| compound | space group | case | observed | method | calculated Eg [eV] |
|---|---|---|---|---|---|
| InGaN2 | R3m | (11-20) surface, 6.8 Å film | In0.5Ga0.5N (alloy, wurtzite, P63mc): band gap = 1.75 eV (film, 295 K, optical absorption) | PBE | 0.80 |